Computed values

Compound & Symmetry & Method & Atomic volume [Å3/atom] & lab value \\
\hline
LiCaAlF$_{6}$ & P$\bar{3}$1c & r²SCAN & 11.6 & volume = 11.57 Å³/atom (diffraction) \\
PrNi$_{2}$Sb$_{2}$ & P4/nmm & r²SCAN & 19.9 & - \\
Zn$_{16}$Si$_{15}$CAs$_{16}$P$_{16}$ & C2 & r2SCANh & 19.8 & - \\
Sr$_{2}$Pt$_{10}$H & Cmm2 & r²SCAN & 17.6 & - \\
V$_{5}$Ge & Cmmm & LDA & 12.7 & - \\
Nd$_{8}$MnGa$_{7}$O$_{24}$ & P$\bar{1}$ & r2SCAN+U & 11.6 & - \\
MgSeO$_{4}$ & Cmcm & r2SCAN+rVV10 & 11.9 & - \\
ZnBe$_{2}$S$_{3}$ & Fdd2 & r²SCAN & 16.1 & - \\
GaTi$_{7}$O$_{16}$ & Immm & r2SCANh & 10.3 & - \\
Ba$_{3}$Au$_{3}$Zn & C2/m & r²SCAN & 31.4 & - \\
CsSbO$_{3}$ & R$\bar{3}$ & r2SCAN+rVV10 & 18.5 & - \\
Pt2Cu5Ge & Pbam & r²SCAN & 12.9 & - \\